Calculated properties

r²SCANh predicts that hexagonal yttrium monoaluminate has a computed smallest direct gap of 5.60 eV.
GGA-PBE predicts that Ba2BiInS5 (Cmc21) has a computed smallest direct gap of 1.80 eV.
r²SCAN0 gives orthorhombic elemental iodine (r2SCAN+rVV10 optimized structure) a computed smallest direct gap of 2.80 eV. As measured, it has a band gap of 1.35 eV (electrical and photoconductivity measurements).
mTASK gives Cs2CdGe3Se8 (P212121) (r2SCAN+rVV10 optimized structure) a computed smallest direct gap of 2.62 eV. Experiment gives it a band gap of 2.49 eV (orthorhombic).
HSE predicts that zinc gallium oxide spinel has a computed smallest direct gap of 4.59 eV.
optB86b-vdW predicts that K3SmAs2S8 (C2/c) (remark: 4f levels left out) has a computed smallest direct gap of 1.67 eV. In the lab, K3SmAs2S8 (C2/c) shows a band gap of 2.2 eV (UV/vis/NIR spectroscopy).
GGA-PBEsol gives zinc monoxide (ZnO) a computed smallest direct gap of 0.70 eV. Experiment gives ZnO (P63mc) a band gap of 3.3 eV (298 K).
mBJ gives Cs2Ba3(P2O7)2 (P212121) (r2SCAN-optimized structure) a computed smallest direct gap of 7.59 eV.
revTPSS gives zircon (ZrSiO4) a computed smallest direct gap of 5.03 eV.
B3LYP gives Sm4GaSbS9 (Aea2) (remark: 4f levels left out) a computed smallest direct gap of 3.50 eV. Experiment gives it an optical gap of 2.23 eV (orthorhombic).
HSE06+D3 predicts that Er-211 (BaEr2CuO5) (Pnma) (remark: 4f levels left out) has a computed smallest direct gap of 3.80 eV.
PBE0 gives siderite (FeCO3) (R-3c) a computed smallest direct gap of 4.60 eV.
r²SCAN predicts that LaCuOSe (P4/nmm) has a computed smallest direct gap of 1.84 eV. Measurements on it find a band gap of 2.82 eV (tetragonal, direct).
PBEsol-1/2 gives BaB6 (Pm-3m) (on the r2SCAN structure) a computed smallest direct gap of 1.17 eV.
HSE predicts that lithium zinc phosphide (LiZnP) (F-43m) has a computed smallest direct gap of 2.48 eV.
r²SCANh predicts that CsYZnSe3 (Cmcm) (r2SCAN+rVV10 optimized structure) has a computed smallest direct gap of 3.22 eV. In the lab, it shows a band gap of 2.29 eV ((001) face, optical).
r²SCANh gives cubic dilithium sulfide a computed smallest direct gap of 5.56 eV.
r²SCANh gives ferberite (ferrous tungstate) (P2/c) a computed smallest direct gap of 1.66 eV.
HSE06+D3 gives barium manganese arsenide (BaMn2As2) (I4/mmm) a computed smallest direct gap of 1.21 eV.
G0W0 from r²SCAN, plus r²SCAN's shift by spin-orbit coupling gives Cs2ZnGe3S8 (P21/c) (r2SCAN+rVV10 optimized structure) (remark: it relaxed far from the starting structure) a computed smallest direct gap of 4.01 eV.
AM05 predicts that sulvanite Cu3NbS4 (P-43m) has a computed smallest direct gap of 2.11 eV.
HSE predicts that celestine (strontium sulphate) has a computed smallest direct gap of 8.11 eV.
B3LYP gives calcium diiodide (CaI2) (P-3m1) (r2SCAN+rVV10 optimized structure) (remark: it relaxed far from the starting structure) a computed smallest direct gap of 5.61 eV.
HSE06 with spin-orbit coupling predicts that orthorhombic silicon monophosphide (r2SCAN+rVV10 optimized structure) has a computed smallest direct gap of 1.99 eV. Experimentally, it has a band gap of 1.71 eV.